First-principles data

Zr4N in Pm-3m, No. 221 by PET-OMAD-S (machine-learned potential) (remark: without LO-TO splitting) -> highest zone-center phonon 487 cm⁻¹
delafossite PdCoO2 in R-3m, +0.5% uniaxial strain along [0001] by PET-OMat-S (machine-learned potential) (remark: without LO-TO splitting) -> highest zone-center phonon 673 cm⁻¹; vs expt.: unstrained PdCoO2 (delafossite, R-3m): highest zone-centre phonon 730 cm⁻¹ (single crystal)
PbMg3SSe3 in Pmm2, No. 25 by GGA-PBEsol (remark: without LO-TO splitting) -> highest zone-center phonon 312 cm⁻¹
monoclinic Ag2CO3, (010)-plane biaxial strain: +1.5%, cell clamped out of plane by PET-OMat-S+D3(BJ) (machine-learned potential) (remark: without LO-TO splitting) -> highest zone-center phonon 1469 cm⁻¹
CaCrMnP2 in I-4m2, No. 119 by GGA-PBEsol (remark: without LO-TO splitting) -> highest zone-center phonon 414 cm⁻¹
SrCu2O2 in I41/amd, No. 141, -2% [001] uniaxial strain by r²SCAN+D4 (remark: without LO-TO splitting) -> highest zone-center phonon 631 cm⁻¹
ordered HfS0.5SeTe0.5 in P3m1, No. 156, +0.75% [11-20] uniaxial strain by r²SCAN+D3(BJ) (remark: without LO-TO splitting) -> highest zone-center phonon 294 cm⁻¹
LiSnAs in R-3m, No. 166 by r²SCAN+rVV10 (remark: without LO-TO splitting) -> highest zone-center phonon 340 cm⁻¹